Computed values

alpha-quartz germania / r2SCAN / average volume per atom 13.6 Å3/atom [experiment: volume 13.53 Å³/atom (diffraction)]
Ga1 N2 Y1 (#156), 3 GPa / PBE / average volume per atom 14.8 Å3/atom
hexagonal diamond tin (#194) / GFN1-xTB (tight binding) / average volume per atom 34.5 Å3/atom [experiment: Sn (I41/amd): volume 27.05 Å³/atom (diffraction)]
In3 Rb1 Se2 (#191) / PET-OMAD-S (machine-learned potential) / average volume per atom 28.7 Å3/atom
Mo1 Nb1 Se8 W2 (#25), (010) plane strained biaxially by -1.5% / PBE+D3(BJ) / average volume per atom 19.6 Å3/atom
ordered Ta<sub>0.25</sub>Nb<sub>0.75</sub>As<sub>0.5</sub>P<sub>0.5</sub> (#8), (001) plane strained biaxially by +0.5% / MACE-MPA-0 (machine-learned potential) / average volume per atom 16.6 Å3/atom
PdNiSi4 (R-3m) / PBE / average volume per atom 15.0 Å3/atom
Al1 N3 Sc2 (#71), (001) plane strained biaxially by +3% / CHGNet 0.3.0+D3(BJ) (machine-learned potential) / average volume per atom 10.6 Å3/atom
Mo3 Re1 S5 Se3 (#6) / GFN1-xTB (tight binding) (remark: doubtful: it relaxed to a cell whose proportions differ from the given one's by over 8%) / average volume per atom 18.4 Å3/atom
bismutocolumbite (bismuth niobate) / PBE / average volume per atom 14.5 Å3/atom [experiment: volume 13.83 Å³/atom (diffraction)]
titanium orthosilicate (TiSiO<sub>4</sub>) (#82) / rigid-ion Morse (force field) / average volume per atom 20.0 Å3/atom
In1 La1 O6 Sc2 (#155) / MACE-MPA-0 (machine-learned potential) / average volume per atom 13.2 Å3/atom
GeSi3O8 (Cmmm), +3% biaxial strain in the (001) plane / rigid-ion Morse (force field) / average volume per atom 9.0 Å3/atom
BC8 silicon, 4.5 GPa / PET-MAD-S 1.6 (machine-learned potential) / average volume per atom 17.5 Å3/atom [experiment: Si (Ia-3) at ambient pressure: volume 18.26 Å³/atom (diffraction)]
lanthanum disilicide (LaSi<sub>2</sub>) (#139) / r2SCAN / average volume per atom 26.1 Å3/atom
cubic strontium disilicide / SevenNet-0 (machine-learned potential) / average volume per atom 23.6 Å3/atom [experiment: volume 23.26 Å³/atom (diffraction)]
WRuO4 (P-421m), +2% biaxial strain in the (001) plane / PET-OMat-S (machine-learned potential) / average volume per atom 11.6 Å3/atom
Ge11Si (P3m1) / GFN1-xTB (tight binding) / average volume per atom 24.2 Å3/atom
ordered In<sub>0.5</sub>Sc<sub>0.5</sub>N (#156) / PET-MAD-S 1.6 (machine-learned potential) / average volume per atom 15.0 Å3/atom
Ge2BiSb3Te8 (Cm) / r2SCAN / average volume per atom 31.1 Å3/atom
Sc3BBi (Pm-3m) / PBE / average volume per atom 20.6 Å3/atom
S8 Ta1 W3 (#25), (010) plane strained biaxially by -3% / rev-vdW-DF2 / average volume per atom 17.3 Å3/atom
Ga2 In1 P2 Sb1 (#156) / PBEsol / average volume per atom 24.5 Å3/atom
As2 Ba1 Co2 (#139), (001) plane strained biaxially by +4.5% / MACE-MPA-0 (machine-learned potential) / average volume per atom 20.5 Å3/atom